Simulation summary

Mo4S3Se2Te3 (Pm) by HSE => calculated largest gap near E$_{F}$ 1.183 eV, calculated energy of the lowest unoccupied state relative to the highest occupied state 1.183 eV
Lu$_{2}$Te$_{3}$ (lutetium(III) telluride) (Fddd), neutral vacant Lu site (VLu) (site 1 of 2), supercell of 40 atoms, under tellurium-rich conditions by GGA-PBEsol (remark: doubtful) => ΔE$_{f}$ 2.09 eV
Hf$_{2}$TiSnS$_{8}$ (C2/m), 2D sheet, 2-layer by rVV10 => directional harmonic mean hole mass ⟨1/m$_{h}$*⟩⁻¹ 0.343 m0
SrPSe3 (P21/c) by vdW-DF3-opt1 (remark: doubtful: it includes the strain energy of another functional's geometry) => formation energy per atom -1.00 eV per atom
CaIrGa$_{3}$ (I4mm), (100) surface, film thickness 8.4 Å by r²SCAN+SOC => work function φ 3.60 eV
Mn$_{2}$IrSi (F$\bar{4}$3m) by r²SCAN => electronic DOS in a window of about ±0.2 eV centered on the Fermi energy 0.924 states/eV per atom, average Fermi velocity 3.074 10⁵ m/s, spin polarisation of the electronic states near the Fermi level -56.42 %, largest on-site spin moment 3.769 μB
La$_{6}$IrCo (R$\bar{3}$), Pd replacing Co (PdCo), 1/4 substitution by AM05 => electronic DOS in a window of about ±0.4 eV centered on the Fermi energy 1.212 states/eV per atom
Mn$_{2}$Fe$_{3}$Co$_{2}$, thin film exposing the (110) face, ~11 Å thick, indexed on the ordered crystal's axes by WC => work function φ 4.48 eV
BeCd$_{2}$SeTe$_{2}$ (Imm2) by MN12-SX => calculated largest gap near E$_{F}$ 1.797 eV, calculated energy of the lowest unoccupied state relative to the highest occupied state 1.797 eV
HfNiGe$_{2}$ (Pmn2$_{1}$), (100) surface, film thickness 5.8 Å by GGA-PBEsol => surface energy σ 1.45 J/m2
LaRu$_{2}$Ge$_{2}$ (I4/mmm) by WC (remark: doubtful: it includes the strain energy of another functional's geometry) => formation energy per atom -0.65 eV per atom
TaW$_{4}$Al$_{6}$ (Amm2) by r²SCAN => electronic DOS in a window of about ±0.4 eV centered on the Fermi energy 0.479 states/eV per atom
Ba$_{4}$Si$_{3}$GeN$_{8}$ (P$\bar{4}$) by PBEsol+D3(BJ) (remark: doubtful: it includes the strain energy of another functional's geometry) => alloy formation enthalpy from the I$\bar{4}$2d parent compounds BaSiN$_{2}$ and BaGeN$_{2}$ 11.47 meV atom⁻¹
InGa$_{2}$AlSb$_{4}$ (I$\bar{4}$), B replacing Al (BAl), 1/4 substitution by HSE03 => calculated largest gap near E$_{F}$ 0.590 eV, calculated energy of the lowest unoccupied state relative to the highest occupied state 0.590 eV
Ti9Zn3C2N (P-3m1) by HSE => electronic DOS in a window of about ±0.4 eV centered on the Fermi energy 0.446 states/eV per atom
CsPO$_{2}$H$_{2}$ (Pnma) by GGA-PBEsol => mean atomic volume 18.4 Å3/atom; vs experiment: volume = 18.31 Å³/atom (298 K, diffraction)
Ru$_{4}$Ir$_{4}$Ni (I4/mmm) by SevenNet-l3i5 (machine-learned potential) => min. optical phonon freq. at Γ (imag. as negative) 86.38 cm⁻¹
Mg$_{2}$STe (R3m), (11$\bar{2}$0) surface, film thickness 12.8 Å by GGA-PBEsol => CBM depth below vacuum 3.48 eV
Hg$_{3}$Zn$_{12}$S$_{3}$As$_{2}$Se$_{10}$ (Cm), middle dopant pair by r²SCAN => cell length a 6.929 angstrom, cell parameter along the b axis 12.01 angstrom, unit-cell edge length c 16.88 angstrom, minimum As–As separation 6.741 angstrom
WSe$_{3}$O$_{12}$ (C2) by r²SCAN => mean Se–neighbor distance (6 nearest neighbors) 1.828 angstrom, mean W–neighbor distance (6 nearest neighbors) 1.908 angstrom
BiGaSe3 (P-1), neutral Se vacancy (next to 3 Bi), 30-atom cell by DFT-LDA => calculated largest gap near E$_{F}$ 0.374 eV, calculated energy of the lowest unoccupied state relative to the highest occupied state 0.374 eV
AgBC$_{4}$N$_{4}$ (silver tetracyanoborate) (P$\bar{4}$3m), Cl replacing C (ClC), 1/12 substitution by rMGGAC => total magnetization of the cell 1 μB, largest on-site spin moment 0.644 μB
SiGe$_{8}$C (Cm) by r²SCAN => electronic DOS in a window of about ±0.4 eV centered on the Fermi energy 0.069 states/eV per atom
AgSnBi (F$\bar{4}$3m) by r²SCAN => formation energy per atom 0.13 eV per atom